DFT results

| formula | symmetry | system | functional | remark | result | measured |
|---|---|---|---|---|---|---|
| Sc<sub>2</sub>SeTe<sub>2</sub> | - | 2D sheet, uniaxial ΔL/L<sub>0</sub> = +3% along the in-plane direction orthogonal to a shortest lattice vector | r2SCAN meta-GGA | - | ionization potential (IP) 5.70 eV | - |
| HfSnO4 | Cmmm | - | GW (G0W0@PBE) | - | computed lowest direct band-gap energy E<sub>dir</sub> 4.051 eV | - |
| monoclinic MgZnW<sub>2</sub>O<sub>8</sub> | P2 | ε<sub>biax</sub> = +2% in the (001) plane | DFT (PBE) | - | lattice parameter along the a axis 4.833 angstrom; lattice constant b 5.896 angstrom; cell length c 4.913 angstrom; calculated density 6.943 g cm⁻³; mean NN distance 1.892 angstrom; shortest Mg nearest-neighbour distance 2.071 angstrom | - |
| cubic GeFe<sub>2</sub>O<sub>4</sub> | Fd-3m | ferromagnetic order | DFT (PBE) | - | density of states within about 0.4 eV of the Fermi energy 0.457 states/eV per atom; electron spin polarization in an energy window around E<sub>F</sub> -99.10 %; maximum local spin moment 3.525 μB | GeFe2O4 (Fd-3m): ordered moment = 4.05 μB (for Fe, 1.8 K, neutron powder diffraction) |
| CuAu-type InGaAs<sub>2</sub> | - | - | PET-MAD-S 1.6 (machine-learned potential) | - | lowest zone-centre optic mode frequency (negative when imaginary) 66.44 cm⁻¹ | - |
| indium mononitride | - | uniaxial strain ∥ [0001]: +3% | GFN1-xTB (tight binding) | - | cell volume per atom 17.6 A^3/atom | unstrained InN (P63mc): volume = 15.39 Å³/atom (diffraction) |
| MgNiZn | Imma | -1.5% uniaxial strain along [100] | SevenNet-l3i5 (machine-learned potential) | - | cell volume per atom 14.5 A^3/atom | - |
| trigonal RbAu<sub>3</sub>Se<sub>2</sub> | P-3m1 | uniaxial strain ∥ [0001]: +0.75% | DFT (PBE) | - | lattice parameter along the a axis 6.270 angstrom; cell length c 5.677 angstrom; calculated density 7.168 g cm⁻³; mean NN distance 2.695 angstrom; shortest Se nearest-neighbour distance 2.475 angstrom; longest center-to-vertex distance in the Se coordination polyhedron 2.475 angstrom | unstrained RbAu3Se2 (P-3m1): a = 6.112 Å (single crystal, single-crystal diffraction) |
| orthorhombic Ti<sub>3</sub>Ni<sub>3</sub>Ga<sub>2</sub>B | Amm2 | - | SevenNet-l3i5 (machine-learned potential) | doubtful: it relaxed to a cell whose proportions differ from the given one's by over 8% | ΔH<sub>f</sub> -0.38 eV per atom | - |
| rhombohedral lanthanum iron oxide | R-3c | pressure: 8 GPa | DFT (PBEsol) | - | magnetic moment per atom 0.54 Bohr magnetons per atom | LaFeO3 (orthorhombic perovskite, Pnma) at ambient pressure: saturation moment per atom = 0.0088 μB (single crystal, in a saturating field, weak ferromagnetic moment of canted antiferromagnet) |
| rutile (titanium(IV) oxide) | - | (001)-plane biaxial strain: +1%, cell clamped out of plane | GFN1-xTB (tight binding) | - | strain energy per atom 1.651 meV/atom; average in-plane stress (tensile positive) 2.806 GPa | - |
| orthorhombic AlBAs<sub>2</sub> | Pmm2 | - | HSE06@PBE | - | computed bandgap 0.74 eV | - |
| tetragonal NiAg<sub>3</sub> | P4/mmm | - | EAM (force field) | - | K<sub>0</sub> 111 GPa | - |
| rhombohedral AgNbS<sub>3</sub> | R3 | ordering with R3 symmetry, 50% of pairs unlike | MACE-MPA-0 (machine-learned potential) | - | ΔH<sub>f</sub> -0.52 eV per atom | - |
| Re2S3Se | - | sheet, on the lattice of W2S3Se | DFT-LDA | doubtful | WF 4.63 eV | - |
| β-quartz germanium(IV) oxide | - | - | r2SCAN meta-GGA | - | lattice parameter along the a axis 5.369 angstrom; cell length c 5.889 angstrom; calculated density 3.546 g cm⁻³; mean NN distance 1.728 angstrom | GeO2 (amorphous): density = 3600 kg/m³, or 3.6 g/cm³ |
| MnFeCoNi5 | P4/mmm | on the lattice of MnFePtNi5 | DFT-LDA | doubtful | density of states within about 0.2 eV of the Fermi energy 1.081 states/eV per atom; electron spin polarization in an energy window around E<sub>F</sub> -22.33 % | - |
| K2NaYF6 | Fm-3m | - | revPBE | - | computed lowest direct band-gap energy E<sub>dir</sub> 6.376 eV | - |
| tetragonal La<sub>2</sub>MnAl<sub>8</sub> | P4/mmm | - | MACE-MPA-0 (machine-learned potential) | - | elastic stiffness c44 59.11 GPa | - |
| orthorhombic WMoPtSi<sub>3</sub> | Amm2 | - | MACE-MPA-0 (machine-learned potential) | - | ΔH<sub>f</sub> -0.20 eV per atom | - |
| orthorhombic Ta<sub>2</sub>NbSi<sub>6</sub> | C222 | ε<sub>biax</sub> = -1% in the (001) plane | DFT (PBE) | - | cell volume per atom 14.4 A^3/atom | - |
| orthorhombic BaSnZr<sub>2</sub>O<sub>6</sub> | Pmm2 | ε<sub>biax</sub> = +1% in the (001) plane | r2SCAN meta-GGA | - | longest center-to-vertex distance in the O coordination polyhedron 2.385 angstrom | - |
| hexagonal indium(II) telluride | P-6m2 | ε<sub>biax</sub> = +1.5% in the (0001) plane | PBE+D3(BJ) | - | lowest zone-centre optic mode frequency (negative when imaginary) 20.34 cm⁻¹ | - |
| trigonal HfNb<sub>2</sub>O<sub>6</sub> | P-3m1 | - | MACE-MPA-0 (machine-learned potential) | - | ΔH<sub>f</sub> -2.84 eV per atom | - |
| pyrite-type ruthenia | - | - | revPBE | - | K<sub>0</sub> 270 GPa | bulk modulus = 399 GPa (cubic Pa-3) |
| Ga<sub>2</sub>SeS | - | 2D sheet, uniaxial strain of +2% parallel to the shortest primitive vector, no Poisson relaxation | PW91 | - | CBM effective mass 0.18 mₑ | - |
| Zr3SeS5 | - | sheet | MS2 | - | computed lowest direct band-gap energy E<sub>dir</sub> 1.813 eV | - |
| orthorhombic Cu<sub>5</sub>NiSn<sub>2</sub> | Amm2 | - | PET-OMat-S (machine-learned potential) | - | K<sub>0</sub> 114 GPa | - |
| Li4NaF5 | I4/mmm | +3.38% shear strain between [001] and [100] | PBE+D4 | - | m<sub>h</sub>* (harmonic average over directions) 2.314 mₑ | - |
| Cd3S2Se | P31m | - | DFT-LDA | - | m<sub>h</sub>* (harmonic average over directions) 0.211 mₑ | - |
| Cu6GaBi | P-6m2 | +0.5% biaxial strain in the (0001) plane | DFT (PBE) | doubtful | strain energy per atom 0.010 meV/atom | - |
| hexagonal SnGe | P6<sub>3</sub>mc | uniaxial strain ∥ [0001]: -2.4% | DFT (PBEsol) | - | lattice parameter along the a axis 4.331 angstrom; cell length c 6.917 angstrom; calculated density 5.655 g cm⁻³; mean NN distance 2.624 angstrom; shortest Sn nearest-neighbour distance 2.624 angstrom; longest center-to-vertex distance in the Sn coordination polyhedron 2.636 angstrom | - |